{"compound": "BaHgS2", "space_group": "Pmc21", "method": "DFT (r2SCAN)", "total magnetic moment per atom [μB per atom]": 0.00}
{"compound": "MnFeB2", "space_group": "Amm2", "method": "DFT (r2SCAN)", "total magnetic moment per atom [μB per atom]": 1.11, "experimental value": "MnFeB2 (alloy, Pnma): saturation moment per atom 0.6816 μB (magnetometry)"}
{"compound": "ZnTeO4", "space_group": "P2/c", "system": "(1 1 -1) slab", "method": "r²SCAN+rVV10", "E_surf [J m⁻²]": 1.05}
{"compound": "CaC6", "space_group": "P63/mmc", "method": "DFT (r2SCAN)", "formation energy [eV per atom]": -0.06}
{"compound": "SrCo2Ga3", "space_group": "Cmcm", "system": "(1 2 0) slab", "method": "DFT (r2SCAN)", "work function φ [eV]": 3.29}
{"compound": "NaSrHfSbO6", "space_group": "F-43m", "system": "(110) surface", "method": "DFT (r2SCAN)", "E_surf [J m⁻²]": 1.52}
{"compound": "CaBi2O4", "space_group": "C2/m", "method": "r²SCAN+rVV10", "volumetric mass density [g/cm3]": 7.33, "energy relative to competing phases [meV/atom]": 24, "cohesion energy [eV per atom]": 4.57}
{"compound": "Ti6ON2", "space_group": "Pnnm", "system": "(1 0 3) slab", "method": "DFT (r2SCAN)", "work function φ [eV]": 3.08}
{"compound": "AlGeSe3", "space_group": "P-31m", "method": "r²SCAN+D4", "shear modulus [GPa]": 18, "Young modulus [GPa]": 46}
{"compound": "Ba2GeSe2S2", "space_group": "Ama2", "method": "r²SCAN+rVV10", "volumetric mass density [g/cm3]": 4.52, "energy relative to competing phases [meV/atom]": 31, "cohesion energy [eV per atom]": 4.51}
{"compound": "NbMo6", "space_group": "R-3m", "system": "(10-14) slab", "method": "DFT (r2SCAN)", "work function φ [eV]": 4.13}
{"compound": "Cu2ZnSiTe2Se2", "space_group": "C2", "system": "temperature: 300", "method": "DFT (r2SCAN)", "κ_ph ∥ c (300 K, BTE, r2SCAN) [W/m·K]": 3.76}
{"compound": "RbScF4", "space_group": "Cmcm", "method": "G₀W₀@r²SCAN", "computed G0W0 direct quasiparticle gap [eV]": 11.51}
{"compound": "ordered AgBSe0.5S1.5", "space_group": "C2", "method": "Boltzmann equation in r²SCAN", "wave-like tunneling fraction of the lattice thermal conductivity at 300 K from the Boltzmann transport equation with r2SCAN [%]": 13.68, "max-to-min anisotropy ratio of the phonon thermal conductivity at 300 K from r²SCAN BTE calculations": 1.18, "r2SCAN BTE phonon thermal conductivity κ_ph in the direction of poorest heat conduction at 300 K [W/m·K]": 1.31, "mean relative spectral width of the phonon modes at 300 K from Boltzmann transport theory at the r²SCAN level [%]": 3.47, "mean phonon thermal conductivity at 300 K calculated with the r2SCAN functional [W/m·K]": 1.46}
{"compound": "Ba2CaTeO6", "space_group": "Fm-3m", "method": "hybrid DFT (HSE06)", "computed smallest direct gap [eV]": 5.22}
{"compound": "K3V3O8", "space_group": "P-3m1", "method": "r²SCAN+DMFT at 600 K with no U on the anions", "optical absorption edge of the insulator at α = 5 μm⁻¹ from dynamical mean-field theory [eV]": 2.2, "α_sol (200 nm film, DMFT) [%]": 42.1, "DMFT-calculated linear absorption coefficient for 633 nm light [per μm]": 2.0}